1. CaGeN (P4/nmm, no. 129): hybrid DFT (HSE06) calculated band gap 0.00 eV
2. HfZrInN (P2/c, no. 13), superlattice with 2/2 periodicity: vdW-DF2 density of states within about 0.4 eV of the Fermi energy 0.403 states/eV per atom
3. Ti₅Cr (P6̄2m, no. 189): TM total magnetic moment per atom 0.37 μB per atom
4. RhAuIn4 (P4/mmm): r2SCAN-L E_f -0.31 eV/atom
5. rock-salt cadmium oxide: AM05 density of states within about 0.4 eV of the Fermi energy 0.299 states/eV per atom
6. CdHgZn₄Se₂Te₄ (C222, no. 21), superlattice with 1/1 periodicity: DFT-PBEsol calculated band gap 0.00 eV
7. Zn2InGaP2O2 (Pm), 1 + 1 superlattice: DFT-PBEsol density of states within about 0.4 eV of the Fermi energy 0.112 states/eV per atom
8. CaLaTeSe (P4mm), 4 + 4 superlattice: PET-OMAD-S (machine-learned potential) E_f -1.70 eV/atom
9. Ti4IrCu (P4/mmm): TM density of states within about 0.4 eV of the Fermi energy 0.689 states/eV per atom
10. ordered Mo₀.₅W₀.₅Ge₂ (Cmme, no. 67), superlattice with 2/2 periodicity: r2SCAN-L density of states within about 0.4 eV of the Fermi energy 0.255 states/eV per atom
11. LaKF4 (P4/mmm): HSE03 absorption edge at α = 10 μm⁻¹ 9.643 eV, reflectance at 589 nm 3.930 %, refractive index at 589 nm 1.494, 589 nm extinction coefficient 0.000, refractive index at 193 nm 1.581, 193 nm extinction coefficient 0.000
12. ordered FrZn₀.₅Cd₀.₅As (P6̄m2, no. 187), superlattice with 2/2 periodicity: hybrid DFT (HSE06) volume 34.6 Å3/atom
13. LaYMgGa (P4mm, no. 99): TASK density of states within about 0.4 eV of the Fermi energy 0.576 states/eV per atom
14. ZrTiIr (Imma, no. 74): vdW-DF-C09 density of states within about 0.4 eV of the Fermi energy 0.799 states/eV per atom
15. Ca₂In₂S₅, free-standing 2D crystal, bilayer, parallel stacking, S over In: HSE06+D3 IP 6.25 eV
16. Hf₂Zr₂CuZnGa₂ (R3̄m, no. 166), superlattice with 2/2 periodicity: DFT (r2SCAN) volume 17.9 Å3/atom
17. CoSn2 (I4/mcm): SevenNet-0 (machine-learned potential) volume 18.6 Å3/atom; vs experiment: volume = 18.42 Å³/atom (diffraction)
18. CaCdGa₃ (I4̄m2, no. 119): PET-MAD-S 1.6 (machine-learned potential) E_f -0.38 eV/atom
19. Ga2TeSe, sheet, two layers, turned 180°, Se over Te: PET-MAD-S 1.6+D3(BJ) (machine-learned potential) interlayer binding energy Eb of the two sheets 0.165 J/m^2
20. Sc₂Ru₃Co (R3̄m, no. 166): PBEsol+DMFT largest long-lived d-shell local moment in the paramagnetic state 0.401 μB, maximum instantaneous local moment of a d shell 1.534 μB, quasiparticle mass renormalization 1.359
21. WC-type molybdenum mononitride: PBEsol+DMFT calculated band gap 0.00 eV; vs experiment: MoN (P63mc): band gap = 0 eV (a metal, no gap)
22. MgMnW₂O₈ (P2, no. 3), superlattice with 1/1 periodicity: DFT-PBEsol (remark: not the ground state) E_f -2.24 eV/atom
23. YGaGe₂ (P4/mmm, no. 123): DFT (LDA) (remark: doubtful: it includes the strain energy of another functional's geometry) E_f -0.53 eV/atom
24. ferrous chloride, free-standing 2D crystal: DFT (r2SCAN) (remark: doubtful: it includes the strain energy of another functional's geometry) E_f -1.05 eV/atom
25. La₂VWN₄ (P4/mmm, no. 123), superlattice with 1/1 periodicity: DFT-PBEsol density of states within about 0.4 eV of the Fermi energy 0.347 states/eV per atom, Hill shear modulus 131.4 GPa, polycrystalline Young's modulus (Hill) 321.8 GPa, single-crystal elastic constant C11 496.0 GPa, single-crystal elastic constant C12 172.1 GPa, single-crystal elastic constant C13 92.45 GPa
26. YLu (P6̄m2, no. 187), superlattice with 3/3 periodicity: hybrid DFT (HSE06) volume 32.1 Å3/atom
27. MnPtSe₂S₂ (Cm, no. 8), superlattice with 1/1 periodicity: PBEsol+DMFT largest long-lived d-shell local moment in the paramagnetic state 3.356 μB, maximum instantaneous local moment of a d shell 3.569 μB
28. niobium diarsenide (C2/m, no. 12): DFT (r2SCAN) mean interatomic distance between niobium and its 11 nearest neighbouring atoms 2.867 Å
29. ordered Ta₁.₅Nb₁.₅Zn (R3̄, no. 148), superlattice with 2/2 periodicity: DFT-PBEsol density of states within about 0.4 eV of the Fermi energy 1.191 states/eV per atom
30. Eu₂HFCl₂ (P2₁/m, no. 11), superlattice with 2/2 periodicity: SevenNet-0 (machine-learned potential) B0 44 GPa
31. AlSiSb (P3m1, no. 156): hybrid DFT (HSE06) hole effective mass (harmonic mean over directions) 0.213 m0
32. ordered AlP₀.₅Sb₀.₅ (R3̄m, no. 166): WC (remark: doubtful: it includes the strain energy of another functional's geometry) E_f -0.18 eV/atom